PBEsol predicts that rock-salt cuprous chloride has a volume of 15.6 Å³ per atom. As measured, CuCl (P63mc) has a volume of 21.25 Å³/atom (diffraction).

r²SCAN predicts that W4S7Se [P3m1] (-3% uniaxial strain along [11-20]) (remark: doubtful) has a mean electron mass of 0.55 electron masses.

HSE06@PBE predicts that Li2Si2O5 [Ccc2] has a theoretical smallest direct gap of 7.192 eV.

PBE+SOC gives Ca6CP2Te [P4/mmm] (remark: doubtful: the gap is so narrow that the bands may be crossed or inverted) a theoretical smallest direct gap of 0.128 eV.

r²SCAN predicts that PtMoSeTe3 [P3m1] has a density of states within about 0.2 eV of the Fermi level of 0.387 states/eV per atom.

r²SCAN predicts that Ni8Ge3Si [P-6m2] has a lattice constant a of 3.953 Å, a lattice constant c of 10.03 Å, a density of 8.756 g/cm³ and a mean distance to the nearest neighbour of 2.349 Å.

TPSS predicts that KYCu2O4 [Amm2] (remark: doubtful) has a largest spin moment on one atom of 0.248 μB.

rev-vdW-DF2 gives WMoO6 [P2_1/m] (+1% (001) biaxial strain) a hole mass (harmonic mean over directions) of 1.820 m_e, an energy relative to the unstrained cell of 2.194 meV/atom and a mean in-plane stress, positive in tension of 2.830 GPa.

PBE predicts that Li2TaNbO6 [Pmm2] has an energy of formation of -2.61 eV per atom.

PBEsol predicts that rock-salt calcium monoselenide [Fm-3m] ([110] axis strained uniaxially by -0.75%) has a volume of 25.2 Å³ per atom.

r²SCAN gives Cs2KInI6 [Fm-3m] (-2.4% biaxial strain in the (001) plane) a mean electron mass of 0.36 electron masses.

PBE+D3(BJ) gives TaTi3Se8 [P-3m1] a lattice constant a of 3.472 Å, a lattice constant c of 23.66 Å, a density of 6.429 g/cm³ and a mean distance to the nearest neighbour of 2.554 Å.